| Compound | Symmetry | Case | Functional | Result | experiment |
|---|---|---|---|---|---|
| In2SnPb | I-4m2 | +2% axial strain in the [010] direction | r2SCAN | average DOS within approximately ±0.2 eV of the Fermi level 0.510 states/eV per atom; uniaxial stress σ (positive in tension) 0.380 GPa | - |
| BaMg2As2O8 | R-3 | - | r2SCAN | static relative permittivity 10 | - |
| Li4TeS3 | P1 | - | r2SCAN+D3(BJ)-ATM | conduction-band effective mass 0.39 mₑ | - |
| ZrSe3 | P21/m | +2% uniaxial strain along [010], other dimensions held | HSE06+D3(BJ) | calculated Eg (direct) 1.303 eV; E_strained − E_unstrained 3.874 meV atom⁻¹; uniaxial stress σ (positive in tension) 2.679 GPa | - |
| CrNi4 | I4/m | in the WNi4 lattice | PBEsol | average DOS within approximately ±0.2 eV of the Fermi level 1.408 states/eV per atom | - |
| MgTe | R3m | - | TM | mean atomic volume 33 Å³/atom | MgTe (P63mc): volume = 33.00 Å³/atom (diffraction) |
| PtGe | P3m1 | in the SnGe lattice | LDA | average DOS within approximately ±0.2 eV of the Fermi level 0.863 states/eV per atom | - |
| Co2CuAl3 | C2/m | - | PBEsol | average DOS within approximately ±0.4 eV of the Fermi level 0.519 states/eV per atom; near-EF spin polarization 0.27 %; highest Γ-point phonon frequency of the simulation cell 378.5 cm-1; largest on-site spin moment 0.249 Bohr magnetons | - |
| MoCoAl5 | P4/mmm | - | r2SCAN | magnetic moment per atom 0.2 μ_B/atom | - |
| cubic Na3Sb | Fm-3m | +0.5% uniaxial strain along [001] | TPSS | calculated Eg (direct) 0.645 eV | Na3Sb (hexagonal, P63/mmc): band gap = 1.1 eV (n-type photocathode) |
| InAlP2 | I-42d | biaxially strained by -1.5% in the (001) plane | PBEsol | mean atomic volume 22 Å³/atom | - |
| MgCd2O3 | P-3m1 | +1.5% (0001) biaxial strain, out-of-plane dimension fixed | PBEsol | E_strained − E_unstrained 4.856 meV atom⁻¹; average in-plane stress (tensile positive) 4.573 GPa | - |